{"formula": "PdCo2La6", "sg": "#163", "xc": "HSE06", "theoretical bandgap energy [eV]": 0.00}
{"formula": "chalcopyrite magnesium silicon arsenide", "xc": "GW (G₀W₀@r2SCAN)", "theoretical bandgap energy [eV]": 1.88, "experiment": "band gap 1.83 eV"}
{"formula": "GaCd3Sr4", "sg": "#25", "xc": "PBEsol", "theoretical bandgap energy [eV]": 0.00}
{"formula": "Au8Ag", "sg": "I4/mmm", "case": "+0.5% uniaxial strain along [110]", "xc": "HSE06", "theoretical bandgap energy [eV]": 0.00}
{"formula": "C6H16Al2Cl4N2", "sg": "#2", "case": "uniaxial [010] strain of +0.5%", "xc": "HSE06+D3", "theoretical bandgap energy [eV]": 7.00}
{"formula": "CrMgRbCl6", "sg": "#149", "case": "opposite spins on successive (0001) layers", "xc": "HSE06", "theoretical bandgap energy [eV]": 4.22}
{"formula": "Ru3Ti5", "sg": "#123", "case": "(100) plane strained biaxially by +1.6%", "xc": "TM", "theoretical bandgap energy [eV]": 0.00}
{"formula": "Mn6MgSe5Te2", "sg": "#160", "case": "in the unit cell of MgZn6Se5Te2", "xc": "PBEsol+DMFT", "theoretical bandgap energy [eV]": 1.92}
{"formula": "CuFe3Si4", "sg": "#146", "xc": "HSE06", "theoretical bandgap energy [eV]": 0.00}
{"formula": "Be5Cd3Se4Te4", "sg": "#160", "xc": "HSE06", "theoretical bandgap energy [eV]": 1.14}
{"formula": "CoNbHfSi2", "sg": "#119", "xc": "HSE06", "theoretical bandgap energy [eV]": 0.00}
{"formula": "C30H12O4", "sg": "#2", "case": "at p = 8 GPa", "xc": "SCC-DFTB+LJ (tight binding)", "theoretical bandgap energy [eV]": 1.44, "experiment": "C30H12O4 (P-1): optical gap 2.2 eV (film, UV-vis absorption onset)"}
{"formula": "FrCsNaSb", "sg": "P-3m1", "xc": "PBEsol", "theoretical bandgap energy [eV]": 0.37}
{"formula": "Pd5Cu4", "sg": "I4/mmm", "case": "+2% biaxial strain in the (100) plane", "xc": "HSE12s", "theoretical bandgap energy [eV]": 0.00}
{"formula": "barium zincate", "sg": "#152", "case": "under uniaxial strain of +2% in the [0001] direction, other dimensions fixed", "xc": "HSE06", "theoretical bandgap energy [eV]": 3.84}
{"formula": "ScAl3N4", "sg": "R3m", "case": "-1.5% biaxial strain in the (11-20) plane", "xc": "HSE06", "theoretical bandgap energy [eV]": 4.18}
{"formula": "AlKSe2", "sg": "#140", "case": "(001) plane strained biaxially by -1.2%", "xc": "HSE06", "theoretical bandgap energy [eV]": 3.95}
{"formula": "PdPtB", "sg": "P2/m", "case": "+0.75% biaxial strain in the (001) plane", "xc": "HSE06", "theoretical bandgap energy [eV]": 0.00}
{"formula": "Pt2MoSe5Te", "sg": "#8", "xc": "PBEsol+DMFT", "theoretical bandgap energy [eV]": 0.00}
{"formula": "TlRbSn2O3", "sg": "R-3m", "xc": "DD-PBE0", "theoretical bandgap energy [eV]": 1.42}
{"formula": "TiCaGe2O7", "sg": "#5", "case": "(001) plane strained biaxially by +1%", "xc": "r2SCANh", "theoretical bandgap energy [eV]": 4.57}
{"formula": "C3H9ClGe", "sg": "#11", "case": "in the unit cell of C3H9ClSi", "xc": "HSE06+D3", "theoretical bandgap energy [eV]": 6.85}
{"formula": "AlGa4In3As8", "sg": "#6", "case": "(010) plane strained biaxially by -1%", "xc": "OFR2", "theoretical bandgap energy [eV]": 0.24}
{"formula": "WVTiTaS8", "sg": "#10", "xc": "r2SCAN+D3(BJ)", "theoretical bandgap energy [eV]": 0.00}
{"formula": "Ga4Ag2YCa", "sg": "#38", "xc": "LAK", "theoretical bandgap energy [eV]": 0.00}
{"formula": "Cu4KS3", "sg": "#123", "case": "(001) plane strained biaxially by +1%", "xc": "HSE03", "theoretical bandgap energy [eV]": 0.00, "experiment": "unstrained Cu4KS3 (P4/mmm): band gap 0 eV (metallic, no gap)"}
{"formula": "Hg4CdSe3STe", "sg": "#20", "case": "(010) plane strained biaxially by +1%", "xc": "PBEsol", "theoretical bandgap energy [eV]": 0.00}
{"formula": "InCuBa2O3S", "sg": "#129", "xc": "MN15", "theoretical bandgap energy [eV]": 3.37}
{"formula": "HgSbP", "sg": "#160", "case": "in the unit cell of HgAsP", "xc": "r²SCAN", "theoretical bandgap energy [eV]": 0.28}
{"formula": "C2P4O4Se3", "sg": "C2/c", "xc": "LDA", "theoretical bandgap energy [eV]": 0.53}
{"formula": "Ni2Ti3Si3Ge", "sg": "#8", "xc": "HSE06", "theoretical bandgap energy [eV]": 0.00}
{"formula": "bilayer Ruddlesden–Popper Co2La3O7", "xc": "HSE06", "remark": "doubtful", "theoretical bandgap energy [eV]": 0.83}